[HSE06] SnCdPb2Te4 in R3m, no. 160: computed VBM–CBM gap = 0.42 eV
[HSE12] PtMn2Ge in P4/mmm, no. 123, uniaxial ε_[100] = -3.6%, ε⊥ = 0: computed VBM–CBM gap = 0.00 eV
[HISS] RhNb5 in P2/m, no. 10: computed VBM–CBM gap = 0.00 eV
[B3PW91] Al3PSb2 in I-4m2, no. 119: computed VBM–CBM gap = 1.90 eV
[DD-r²SCANH] Au2Cs3Cl in Immm, no. 71: computed VBM–CBM gap = 4.15 eV
[revM06] LiGaC in F-43m: computed VBM–CBM gap = 3.03 eV
[HSE06] CaCuPtSi2 in I-4m2, +2.4% biaxial strain in the (001) plane: computed VBM–CBM gap = 0.00 eV
[HSE06] Cu4TiLi in F-43m, no. 216: computed VBM–CBM gap = 0.00 eV
[HSE06] PdPtCo2 in P4/mmm, no. 123 (remark: doubtful: the cell isn't fully relaxed): computed VBM–CBM gap = 0.00 eV
[DD-r²SCANH+SOC] LuBaO6I in P312, no. 149, under biaxial strain of +3% in the (0001) plane: computed VBM–CBM gap = 5.63 eV
[N12] Hg8SeTe7 in P-42m: computed VBM–CBM gap = 0.00 eV
[HSE06] NiRhIrTa in Pmmm, no. 47: computed VBM–CBM gap = 0.00 eV
[r²SCAN50] Cu2Sc2Ba3O5S2 in I4/mmm, no. 139: computed VBM–CBM gap = 5.89 eV; vs expt.: band gap = 3.24 eV (powder, diffuse reflectance)
[PBEsol] Pd3Si in Pm-3m, no. 221: computed VBM–CBM gap = 0.00 eV
[PBEsol+DMFT] InZn2CoMg2 in C2/m, no. 12: computed VBM–CBM gap = 0.00 eV
[HSE06] AgCs2Cl7 in I4/mmm, no. 139: computed VBM–CBM gap = 1.74 eV